DFT results

| compound | space group | system | method | remark | result | observed |
|---|---|---|---|---|---|---|
| K3SeO4F | I4/mcm | H_F center, 1/4 substitution | r2SCAN+D3(BJ) | - | substitution energy 5.30 eV | - |
| Fe3Al | Fm-3m | Pt_Al center, 1/8 substitution | DFT-PBEsol | - | lattice constant a 5.683 Å; mean distance from the doped site to its 8 nearest neighbours 2.494 Å; change in volume per atom 1.279 % | - |
| LaIr | P63/mmc | (10-10) surface, thickness t = 7.7 Å | vdW-DF-cx | - | density of states within about 0.2 eV of the Fermi level 0.451 states/eV per atom | - |
| Fe2AlSi | P4/mmm | (110) surface, thickness t = 3.9 Å | DFT (r2SCAN) | - | net moment 1.18 μB per atom | - |
| La2Pd3AuSb4 | C222 | Si substituting for Sb (site 2 of 3), 1 in 12 | SG4 | - | density of states within about 0.4 eV of the Fermi level 0.362 states/eV per atom | - |
| PdNi3Ga3Al | R3 | neutral C_i center, simulation box of 32 atoms | DFT (r2SCAN) | - | largest shift of a host atom 0.336 Å | - |
| NiSe | P-3m1 | neutral V_Se center, simulation box of 36 atoms | MS1 | - | density of states within about 0.4 eV of the Fermi level 0.795 states/eV per atom | - |
| MgCdSSe | Pmc21 | (010) surface, 21.5 Å film | DFT-PBEsol | - | surface energy 0.37 J/m² | - |
| SrRhAuGa2 | P4/nmm | (110) surface, thickness t = 6.5 Å | hybrid DFT (HSE06) | - | work function 3.50 eV | - |
| RhSn2 | I4/mcm | Cd substituting for Sn, 1 in 16 | hybrid DFT (HSE06) | - | density of states within about 0.4 eV of the Fermi level 0.321 states/eV per atom | - |
| Y8SiAs4S3 | R-3m | neutral S_As center (site 1 of 2), simulation box of 32 atoms | DFT (r2SCAN) | - | mean outward shift of the defect site's first shell of neighbours 0.011 Å; largest shift of a host atom 0.023 Å | - |
| Ga4Al3P7 | R3 | As_P center (site 3 of 3), 1/21 substitution | DFT (r2SCAN) | - | lattice constant a 10.24 Å; lattice constant c 9.479 Å; mean distance from the doped site to its 4 nearest neighbours 2.430 Å; change in volume per atom 0.540 % | - |
| Ti5Si | Cmmm | (100) surface, thickness t = 5.9 Å | vdW-DF-cx | doubtful: it includes the strain energy of another functional's geometry | surface energy 2.14 J/m² | - |
| Y3In3ZrTe8 | R-3m | - | PET-MAD-S 1.6 (machine-learned potential) | - | elastic constant C44 22.79 GPa; Poisson's ratio (Hill average) 0.212 | - |
| Cs2SrF4 | I4/mmm | K substituting for Cs, 1 in 10 | MN12-SX | - | calculated widest gap near the Fermi level 6.936 eV; calculated gap between filled and empty levels 6.936 eV | - |
| tetragonal YSi2 | - | - | r2SCAN+rVV10 | - | density of states within about 0.4 eV of the Fermi level 0.421 states/eV per atom | - |
| open-framework Si (Si24) | - | Re_Si center (site 2 of 3), 1/36 substitution | hybrid DFT (HSE06) | - | calculated widest gap near the Fermi level 0.585 eV; calculated gap between filled and empty levels 0.585 eV; net spin moment of the cell 1 μB; largest spin moment on one atom 0.686 μB | undoped Si (Cmcm): band gap 1.29 eV (powder, optical absorption edge) |
| Sr5Zn2 | C2/c | (100) surface, thickness t = 9.1 Å | DFT (r2SCAN) | - | work function 2.50 eV | - |
| PdGaAl | I4mm | (100) surface, thickness t = 6.7 Å | hybrid DFT (HSE06) | - | density of states within about 0.2 eV of the Fermi level 0.346 states/eV per atom | - |
| ZrTi3Ge3Si5 | P2 | Ga_Ge center (next to 2 Ge, 7 Si, 3 Ti and 2 Zr), 1/9 substitution | DFT (LDA) | - | density of states within about 0.4 eV of the Fermi level 0.405 states/eV per atom | - |
| AgCl | P42/mnm | - | DFT-PBEsol | - | lattice constant a 7.057 Å; lattice constant c 4.279 Å | - |
| Sn3Si4C3 | Cm | neutral V_Si center (next to 3 Si), vs. pure elements, 30 atoms/cell | DFT (r2SCAN) | - | defect formation energy 1.26 eV | - |
| SrPbSe2 | P4/mmm | - | DFT-PBEsol | - | elastic constant C13 14.51 GPa; elastic constant C33 122.0 GPa; elastic constant C44 15.28 GPa; Poisson's ratio (Hill average) 0.269; longitudinal speed of sound in a polycrystal 3.646 km/s; transverse speed of sound in a polycrystal 2.050 km/s | - |
| In4Al3P2As5 | P1 | - | DFT (r2SCAN) | - | calculated widest gap near the Fermi level 1.206 eV; calculated gap between filled and empty levels 1.206 eV | - |